First-principles data

KAg2PS4 [I-42m] by B3LYP -> energy of formation -0.61 eV/atom
tetragonal Ru2Ge3 by HSEsol -> energy of formation -0.52 eV/atom
Sr2Nb2O7 [Cmc21] by HSE06+D3 -> energy of formation -3.07 eV/atom
spinel CdFe2O4 by revTPSS -> energy of formation -1.15 eV/atom; vs measured: formation enthalpy = -1065 kJ/mol, or -1.5769 eV/atom (298 K)
Na2In2GeS6 [Cc] by r2SCAN -> energy of formation -0.93 eV/atom
α-La2S3 by SCAN -> energy of formation -2.53 eV/atom; vs measured: formation enthalpy = -1287 kJ/mol (orthorhombic)
KCu3S2 [C2/m] by vdW-DF-cx -> energy of formation -0.51 eV/atom
Zr2Ag [I4/mmm] by HSE06 -> energy of formation -0.11 eV/atom
MnPd [Pm-3m] by OFR2 -> energy of formation -0.36 eV/atom
Ba3Ho2P4S16 [Pbcn] by LAK -> energy of formation -1.38 eV/atom
Hf2SnC MAX phase [P63/mmc] by rev-vdW-DF2 -> energy of formation -0.81 eV/atom
Heusler Ni2ZrSn by HSE06, corrected for spin-orbit coupling -> energy of formation -0.59 eV/atom
ScMn2 Laves phase by BEEF-vdW, with its ensemble's spread -> energy of formation -0.15 eV/atom
CsCl-type LaAg by PBE0 -> energy of formation -0.28 eV/atom
Eu3In2P4 [Pnnm] by HSE06 -> energy of formation -0.96 eV/atom
Cs2HgSn3Se8 [P212121] by r2SCAN+D4 -> energy of formation -0.71 eV/atom
monoclinic WO2 by PBEsol -> energy of formation -2.01 eV/atom; vs measured: formation enthalpy = -570 kJ/mol, or -1.97 eV/atom (298 K)
Pd2Al [Pnma] by r2SCAN -> energy of formation -0.83 eV/atom
HfAu2 [I4/mmm] by MS2 -> energy of formation -0.61 eV/atom
monoclinic Cu2SnS3 by PBEsol -> energy of formation -0.36 eV/atom; vs measured: formation enthalpy = -264 kJ/mol (from its formation enthalpy from sulphides)
columbite MgNb2O6 by BLYP -> energy of formation -2.90 eV/atom; vs measured: formation enthalpy = -2576 kJ/mol (powder, DSC heat of reaction of MgO with Nb2O5)
half-Heusler TiNiSn [F-43m] by optB88-vdW -> energy of formation -0.55 eV/atom
Ag2MoI4O14 [C2/c] by LDA -> energy of formation -0.85 eV/atom
Pb3O4 [P42/mbc] by PBE -> energy of formation -1.02 eV/atom; vs measured: formation enthalpy = -718.4 kJ/mol (298.15 K)
L12 Fe3Pt [Pm-3m] by OFR2 -> energy of formation -0.06 eV/atom
tetragonal BaO2 [I4/mmm] by BLYP -> energy of formation -1.96 eV/atom; vs measured: formation enthalpy = -644 kJ/mol (tetragonal)
Sr2ZnSn2OS6 [P-42_1m] by HSE06, corrected for spin-orbit coupling -> energy of formation -1.33 eV/atom
Ba2V4Te3O18 [C2/c] by LAK -> energy of formation -2.31 eV/atom
Tl2Te3 [Cc] by LAK -> energy of formation -0.23 eV/atom; vs measured: Tl2Te3 (C2/c): formation enthalpy = -90.2 kJ/mol (at 298 K, by electromotive force measurements)
InCl3 [C2/m] by MACE-MPA-0 (a learned potential that was trained on PBE), at its own relaxed structure and not DFT's -> energy of formation -1.10 eV/atom; vs measured: formation enthalpy = -128.5 kcal/mol (298 K)
Hg3AsS4Br [P63mc] by revPBE (remark: it relaxed far from the starting structure) -> energy of formation -0.14 eV/atom
alpha-ZrSi [Pnma] by LDA -> energy of formation -1.02 eV/atom; vs measured: formation enthalpy = -35.3 kcal/mol (B27, 298 K)